DFT results

| Formula | Space group | System | experiment | Method | Remark | Result |
|---|---|---|---|---|---|---|
| AlAuLaPt | R3m | - | - | LDA | - | theoretical band gap 0.0 eV |
| AlAsGaN | P2221 | biaxially strained by +1% in the (010) plane | - | rSCAN | doubtful: the average over energy may be far from the value at the Fermi level itself, and can even change the other way | density of states within about 0.2 eV of the Fermi energy 0.142 states/eV per atom |
| Al3PSb2 | Imm2 | biaxially strained by +1.5% in the (001) plane | - | HSE06 | - | theoretical band gap 1.5 eV |
| CsI4Li2Rb | Imm2 | biaxially strained by -1% in the (100) plane | - | PBEsol | - | mean atomic volume 39 Å³ per atom |
| AsIn6N4P | P3m1 | - | - | r²SCAN+D4 | - | formation energy 0.0 eV per atom |
| FePdCu2 | P4mm | +2% uniaxial strain along [100] | - | EAM (force field) | - | lowest zone-centre optic mode frequency (negative when imaginary) 122.6 cm⁻¹ |
| In2S3Y | P-3m1 | - | - | LDA | - | density of states within about 0.2 eV of the Fermi energy 0.375 states/eV per atom |
| B2NP | R3m | -0.75% biaxial strain in the (0001) plane | - | SOGGA | - | density of states within about 0.2 eV of the Fermi energy 0.051 states/eV per atom; strain energy Es 1.649 meV/atom; half-trace of the in-plane stress tensor (compression negative) -3.713 GPa |
| Rh2SnTi | I4/mmm | - | - | PBEsol | - | intrinsic resistivity at 300 K 43 μΩ·cm |
| gamma-tin nitride | - | - | band gap 1.6 eV (powder, soft X-ray absorption and emission spectroscopy) | r²SCAN | - | theoretical direct band gap 0.920 eV |
| stannite Ag2CdSe4Sn | - | biaxially strained by +3% in the (110) plane | - | PET-OMat-S (machine-learned potential) | without LO-TO splitting | ω_max(Γ) 204 cm⁻¹ |
| Nb5Mo | Cmmm | -3.6% uniaxial strain along [010] | - | LDA (VWN) | - | density of states within about 0.2 eV of the Fermi energy 1.199 states/eV per atom |
| Ba3La | P-6m2 | - | - | PBEsol | - | crystal density 4.652 g/cc; average nearest-neighbor distance 3.947 Å; lattice parameter a 4.120 Å; lattice constant c 13.38 Å; avg. NN distance at the La site (12 neighbors) 4.005 Å |
| CuAl | Pm-3m | +1.6% biaxial strain in the (001) plane | - | PBEsol | doubtful | strain energy Es -4.650 meV/atom |
| AlAs5GaIn3 | R3m | - | - | PET-MAD-S 1.6 (machine-learned potential) | without LO-TO splitting | ω_max(Γ) 366 cm⁻¹ |
| Al4NPAs2 | P-42m | +2% biaxial strain in the (001) plane, other dimensions held | - | r²SCAN | - | theoretical band gap 0.4 eV |